{"compound": "HfTi6N7", "space_group": "C2/m", "method": "SevenNet-0 (machine-learned potential)", "shear modulus (Hill average) [GPa]": 129.7, "Young's modulus (Hill average) [GPa]": 337.5, "Poisson's ratio (Hill average)": 0.301, "longitudinal speed of sound in a polycrystal [km/s]": 8.236, "transverse speed of sound in a polycrystal [km/s]": 4.391, "elastic Debye temperature [K]": 679.2}
{"compound": "CdMn2O4", "space_group": "I41/a", "method": "SevenNet-0 (machine-learned potential)", "remark": "not the ground state", "shear modulus (Hill average) [GPa]": 33.56, "Young's modulus (Hill average) [GPa]": 92.83, "elastic constant C11 [GPa]": 181.5, "elastic constant C12 [GPa]": 91.24, "elastic constant C13 [GPa]": 122.2, "elastic constant C33 [GPa]": 155.6}
{"compound": "Nb3Fe3Ga2C2", "space_group": "P-4m2", "method": "MACE-MPA-0 (machine-learned potential)", "shear modulus (Hill average) [GPa]": 70.86, "Young's modulus (Hill average) [GPa]": 189.2, "elastic constant C11 [GPa]": 321.1, "elastic constant C12 [GPa]": 116.1, "elastic constant C13 [GPa]": 131.1, "elastic constant C33 [GPa]": 326.0}
{"compound": "Ge3Sb4", "space_group": "P31c", "method": "SevenNet-l3i5 (machine-learned potential)", "shear modulus (Hill average) [GPa]": 6.39, "Young's modulus (Hill average) [GPa]": 17.49, "elastic constant C11 [GPa]": 30.60, "elastic constant C12 [GPa]": 19.53, "elastic constant C13 [GPa]": 16.83, "elastic constant C33 [GPa]": 33.95}
{"compound": "InN", "measured": "C12 104 GPa (wurtzite, 300 K); InN (P63mc): C11 225 GPa (film, grazing-incidence inelastic x-ray scattering), C13 108 GPa (film, grazing-incidence inelastic x-ray scattering), C33 265 GPa (film, grazing-incidence inelastic x-ray scattering)", "method": "PBEsol+D3", "remark": "doubtful", "shear modulus (Hill average) [GPa]": 51.79, "Young's modulus (Hill average) [GPa]": 138.5, "elastic constant C11 [GPa]": 215.6, "elastic constant C12 [GPa]": 115.4, "elastic constant C13 [GPa]": 94.70, "elastic constant C33 [GPa]": 235.1}
{"compound": "Cu2CdTiSe4", "space_group": "I-42m", "method": "SevenNet-l3i5 (machine-learned potential)", "shear modulus (Hill average) [GPa]": 14.23, "Young's modulus (Hill average) [GPa]": 39.36, "elastic constant C11 [GPa]": 68.24, "elastic constant C12 [GPa]": 51.30, "elastic constant C13 [GPa]": 49.35, "elastic constant C33 [GPa]": 68.27}
{"compound": "Be2Zn3S4Se", "space_group": "R3m", "method": "PET-MAD-S 1.6+D3(BJ) (machine-learned potential)", "shear modulus (Hill average) [GPa]": 41.14, "Young's modulus (Hill average) [GPa]": 105.4, "elastic constant C11 [GPa]": 133.9, "elastic constant C12 [GPa]": 56.15, "elastic constant C13 [GPa]": 43.49, "elastic constant C33 [GPa]": 171.7}
{"compound": "InSc3O6", "space_group": "Cm", "method": "MACE-MPA-0 (machine-learned potential)", "shear modulus (Hill average) [GPa]": 51.78, "Young's modulus (Hill average) [GPa]": 138.6, "Poisson's ratio (Hill average)": 0.339, "longitudinal speed of sound in a polycrystal [km/s]": 6.849, "transverse speed of sound in a polycrystal [km/s]": 3.383, "elastic Debye temperature [K]": 484.8}
{"compound": "TaW2CuAl7", "space_group": "Cm", "method": "PET-OMAD-S (machine-learned potential)", "shear modulus (Hill average) [GPa]": 90.19, "Young's modulus (Hill average) [GPa]": 224.9}
{"compound": "PbO", "space_group": "P4/nmm", "method": "rVV10", "shear modulus (Hill average) [GPa]": 12.48, "Young's modulus (Hill average) [GPa]": 33.17, "elastic constant C11 [GPa]": 66.54, "elastic constant C12 [GPa]": 64.89, "elastic constant C13 [GPa]": 19.39}
{"compound": "half-Heusler NiMnSb", "space_group": "F-43m", "method": "CHGNet 0.3.0 (machine-learned potential)", "shear modulus (Hill average) [GPa]": 24.98, "Young's modulus (Hill average) [GPa]": 68.50, "elastic constant C11 [GPa]": 124.3, "elastic constant C12 [GPa]": 70.90, "elastic constant C44 [GPa]": 23.90, "Poisson's ratio (Hill average)": 0.371}
{"compound": "Ti4HfCN4", "space_group": "R3m", "method": "PET-OMat-S (machine-learned potential)", "shear modulus (Hill average) [GPa]": 159.5, "Young's modulus (Hill average) [GPa]": 395.3, "elastic constant C11 [GPa]": 456.9, "elastic constant C12 [GPa]": 142.2, "elastic constant C13 [GPa]": 157.0, "elastic constant C33 [GPa]": 447.2}
{"compound": "2H-CuInO2", "method": "MACE-MPA-0 (machine-learned potential)", "shear modulus (Hill average) [GPa]": 32.05, "Young's modulus (Hill average) [GPa]": 87.57, "elastic constant C11 [GPa]": 146.4, "elastic constant C12 [GPa]": 64.35, "elastic constant C13 [GPa]": 83.58, "elastic constant C33 [GPa]": 278.1}
{"compound": "AlSb", "measured": "shear modulus 31.1 GPa (zincblende, isotropic polycrystal average), Young's modulus 83 GPa (polycrystal, 298 K), C11 89.4 GPa (cubic ZnS structure), C12 43.41 GPa (zinc blende, 300 K), C44 41.3 GPa (ZnS type, single crystal, adiabatic), Poisson's ratio 0.33 (zincblende)", "method": "PET-MAD-S 1.6+D3(BJ) (machine-learned potential)", "shear modulus (Hill average) [GPa]": 26.25, "Young's modulus (Hill average) [GPa]": 67.44, "elastic constant C11 [GPa]": 74.95, "elastic constant C12 [GPa]": 40.83, "elastic constant C44 [GPa]": 35.04, "Poisson's ratio (Hill average)": 0.285}
{"compound": "zincblende MgTe", "method": "MACE-MPA-0 (machine-learned potential)", "shear modulus (Hill average) [GPa]": 11.60, "Young's modulus (Hill average) [GPa]": 31.44, "elastic constant C11 [GPa]": 45.27, "elastic constant C12 [GPa]": 31.48, "elastic constant C44 [GPa]": 16.44, "Poisson's ratio (Hill average)": 0.355}
{"compound": "HfCu", "space_group": "Pm-3m", "method": "MACE-MPA-0 (machine-learned potential)", "shear modulus (Hill average) [GPa]": 46.02, "Young's modulus (Hill average) [GPa]": 122.5, "elastic constant C11 [GPa]": 153.8, "elastic constant C12 [GPa]": 104.0, "elastic constant C44 [GPa]": 69.29, "Poisson's ratio (Hill average)": 0.331}
{"compound": "AgAlTe2", "space_group": "I-42d", "method": "PET-OMAD-S (machine-learned potential)", "shear modulus (Hill average) [GPa]": 16.35, "Young's modulus (Hill average) [GPa]": 43.99, "elastic constant C11 [GPa]": 62.77, "elastic constant C12 [GPa]": 40.73, "elastic constant C13 [GPa]": 40.57, "elastic constant C33 [GPa]": 58.29}
{"compound": "Si2CO6", "space_group": "C2", "method": "SevenNet-l3i5 (machine-learned potential)", "shear modulus (Hill average) [GPa]": 60.57, "Young's modulus (Hill average) [GPa]": 142.1, "Poisson's ratio (Hill average)": 0.173, "longitudinal speed of sound in a polycrystal [km/s]": 7.377, "transverse speed of sound in a polycrystal [km/s]": 4.640, "elastic Debye temperature [K]": 688.7}
{"compound": "AuInSn2", "space_group": "P-3m1", "method": "PET-OMat-S (machine-learned potential)", "shear modulus (Hill average) [GPa]": 6.77, "Young's modulus (Hill average) [GPa]": 18.87, "elastic constant C11 [GPa]": 44.09, "elastic constant C12 [GPa]": 33.36, "elastic constant C13 [GPa]": 25.03, "elastic constant C33 [GPa]": 28.05}
{"compound": "InAuSb2", "space_group": "R3m", "method": "PET-OMat-S (machine-learned potential)", "shear modulus (Hill average) [GPa]": 6.72, "Young's modulus (Hill average) [GPa]": 19.17, "elastic constant C11 [GPa]": 60.45, "elastic constant C12 [GPa]": 37.78, "elastic constant C13 [GPa]": 35.97, "elastic constant C33 [GPa]": 52.12}
{"compound": "MgSnCTe", "space_group": "R3m", "method": "PET-MAD-S 1.6 (machine-learned potential)", "shear modulus (Hill average) [GPa]": 21.23, "Young's modulus (Hill average) [GPa]": 54.55, "elastic constant C11 [GPa]": 85.95, "elastic constant C12 [GPa]": 27.93, "elastic constant C13 [GPa]": 18.40, "elastic constant C33 [GPa]": 79.45}
{"compound": "cubic CdSe", "space_group": "F-43m", "measured": "CdSe (F-43m): Young's modulus 53 GPa (film, on GaSb (211)B substrate, nanoindentation); CdSe (P63mc): shear modulus 15.3 GPa", "method": "DFT-PBEsol", "shear modulus (Hill average) [GPa]": 15.72, "Young's modulus (Hill average) [GPa]": 42.90, "elastic constant C11 [GPa]": 64.69, "elastic constant C12 [GPa]": 46.79, "elastic constant C44 [GPa]": 22.92}
{"compound": "PtNiGeSi", "space_group": "P21/m", "method": "PET-OMat-S (machine-learned potential)", "shear modulus (Hill average) [GPa]": 57.01, "Young's modulus (Hill average) [GPa]": 150.8}
{"compound": "CaTi2SnO6", "space_group": "Fm-3m", "method": "MACE-MPA-0 (machine-learned potential)", "shear modulus (Hill average) [GPa]": 95.16, "Young's modulus (Hill average) [GPa]": 244.2, "elastic constant C11 [GPa]": 324.7, "elastic constant C12 [GPa]": 119.4, "elastic constant C44 [GPa]": 90.49}